DFT results

r2SCAN gives the (100) surface of Pt2 Si1 (space group Pnma, orthorhombic) a work function of 5.31 eV. Experimentally, Pt2 Si1 (I4/mmm) has a work function of 5.17 eV (photoemission in ultrahigh vacuum).
PBE gives the (001) surface of MoPt2-type VPt$_2$ a work function of 5.23 eV.
r2SCAN predicts that the (210) surface of Au1 Ba1 In1 (space group Pnma, orthorhombic) has a work function of 2.80 eV.
r²SCAN+rVV10 predicts that the (110) surface of Au2 Sc1 (space group I4/mmm, tetragonal) has a work function of 4.33 eV.
r²SCAN+rVV10 predicts that the (101) surface of LaPdSn (space group Pnma) has a work function of 2.87 eV.
r²SCAN+rVV10 predicts that the (110) surface of La2ThSi2 (space group P4/mbm) has a work function of 2.81 eV.
r²SCAN+rVV10 predicts that the (110) surface of Mo1 Ta1 (space group Pm$\bar{3}$m, cubic) has a work function of 4.77 eV.
r2SCAN gives the (110) surface of LaPdGe (space group I41md) a work function of 3.57 eV.
r²SCAN+rVV10 gives the (110) surface of Ba2As (space group I4/mmm) a work function of 2.02 eV.
r2SCAN gives the (101) surface of HoIrGa (space group Pnma) a work function of 3.25 eV.
PBE gives the (001) surface of K2 Pt2 Sn1 (space group Immm, orthorhombic) a work function of 1.47 eV.
PBE gives the (100) surface of B2 PdBe (space group Pm-3m) a work function of 4.41 eV.